Within r2SCAN, rock-salt LaSb (Fm-3m) (at 2 GPa) is found to have a lattice parameter a of 6.487 Å, a theoretical density of 6.344 g/cm³, an average nearest-neighbor distance of 3.243 Å, a minimum distance from La to its nearest neighbors of 3.243 Å, a largest La–ligand distance in the first coordination shell of 3.243 Å and a ΔV/V0 of -3.352 %. Experimentally, LaSb (NaCl type, Fm-3m) at ambient pressure has a = 6.475 Å.

Within LDA, GeIn2S2Te2 (R3m, no. 160) is found to have a volume per atom of 24 Å³ per atom.

W2MoSi6 (C222) (-2% biaxial strain in the (010) plane) was studied in PET-OMAD-S (machine-learned potential), where its lowest Γ-point phonon frequency excluding acoustic modes (imaginary reported as negative) equals 148.5 cm⁻¹.

cubic Li3Bi (Fm-3m, no. 225) (+2.4% (001) biaxial strain) was studied in PBE, where its volume per atom equals 20 Å³ per atom.

Within PBE, CrMoN2 (P-3m1) (+1% biaxial strain in the (10-10) plane) (remark: doubtful) is found to have a cell parameter along the c axis of 5.452 Å, a theoretical density of 7.882 g/cm³, an average nearest-neighbor distance of 2.080 Å, a minimum distance from N to its nearest neighbors of 2.048 Å, a largest N–ligand distance in the first coordination shell of 2.181 Å and a strain component in the direction normal to (10-10) of -0.634 %.

A freestanding sheet of HfSnSSe3 (-1.5% equibiaxial in-plane strain) was studied in PET-OMat-S (machine-learned potential), where its strain energy equals 4.129 meV/atom and its average in-plane stress (tensile positive) equals -1.107 N/m.

Within rigid-ion Morse (force field), Ruddlesden-Popper Sr2TiO4 (-0.75% (100) biaxial strain) is found to have a volume per atom of 14 Å³ per atom. Experiment gives unstrained Sr2TiO4 (I4/mmm) a volume of 13.58 Å³/atom (diffraction).

Within MACE-MPA-0 (machine-learned potential), Mg2Mn4S5Se (P3m1, no. 156) is found to have a heat of formation of -0.8 eV per atom.

Within GLLB-SC, a freestanding sheet of PbSnS2 (-0.75% equibiaxial in-plane strain) is found to have a theoretical minimum direct band gap of 2.528 eV.

Within HSE06@PBE, Lu2Si2O7 (C2/m, no. 12) (+2% (010) biaxial strain) is found to have a theoretical energy band gap of 6.5 eV. Experimentally, unstrained Lu2Si2O7 (C2/m) has an optical gap of 7.15 eV (10 K, exciton peak in synchrotron VUV luminescence excitation).

Within PBE, a freestanding sheet of WMoO6 (-1.5% equibiaxial in-plane strain) is found to have a strain energy of 5.892 meV/atom and an average in-plane stress (tensile positive) of -3.202 N/m.

BeBrCl (Pbam, no. 55) (uniaxially strained by -2% along [001]) was studied in r2SCAN+rVV10, where its theoretical energy band gap equals 6.1 eV.